DFT results

Calculations on a neutral Te vacancy in rock-salt GaTe (space group Fm-3m) (32-atom cell, Ga-rich) with GGA-PBEsol (remark: doubtful) yield a formation energy of 1.4 eV.
Calculations on Hf2O2STe (space group P21) with LDA yield an electron effective mass of 0.93 m_e.
Calculations on Mo2CuNiAl8 (space group P4/mmm) with r²SCAN yield a volume of 17 Å³/atom.
Experimentally, Si3N4 (P31c) has a formation enthalpy of -828.7 kJ/mol (powder, 298.15 K, fluorine combustion calorimetry). Calculations on α-Si3N4 (space group P31c) with GGA-PBE yield a formation energy of -1.1 eV/atom.
Calculations on the (110) surface of 3C-SiC (space group F-43m) (15.5 Å film, hydrogen-capped) with LDA yield an ionization potential of 5.0 eV.
Calculations on Mg4N8Si3Sn (space group No. 156) with GGA-PBEsol yield a bulk modulus of 146 GPa.
With GGA-PBE, we obtain for the CdHgTe2(11-20) surface (space group No. 156) (6.9 Å thick layer) an ionization potential of 5.2 eV.
Calculations on the (11-20) surface of In2GaAl2P5 (space group R3m) (8.0 Å film) with r2SCAN+SOC (remark: doubtful: it includes the strain energy of another functional's geometry) yield a surface energy of 0.8 J/m2.